crystal	symmetry	system	functional	result	measured
Ca2SnO4	Pbam	at 3 GPa	r²SCAN	lattice constant a 5.709 Å; lattice constant b 9.622 Å; lattice constant c 3.247 Å; density 4.895 g/cm³; mean distance to the nearest neighbour 2.142 Å; shortest distance from Ca to its first shell of neighbours 2.336 Å	Ca2SnO4 (orthorhombic Pb2PtO4-type, Pbam): a = 5.75, b = 9.699, c = 3.266 Å (powder XRD, on the paper's own axes)
Al4BAs5	R3m, #160	-	r²SCAN	lattice constant a 3.901 Å; lattice constant c 48.12 Å; density 3.875 g/cm³; mean distance to the nearest neighbour 2.342 Å	-
nickel(II) stannate	R-3, #148	-1.5% [11-20] uniaxial strain	HSE	lattice constant a 5.249 Å; lattice constant c 14.04 Å; density 6.777 g/cm³; mean distance to the nearest neighbour 2.023 Å; shortest distance from Ni to its first shell of neighbours 2.045 Å; longest distance from Ni to its first shell of neighbours 2.155 Å	-
AuPS2	Pm, #6	-	r2SCAN+D3(BJ)	lattice constant a 5.308 Å; lattice constant b 3.221 Å; lattice constant c 5.525 Å; density 5.540 g/cm³; mean distance to the nearest neighbour 2.107 Å; mean distance from S to its nearest neighbour 2.083 Å	-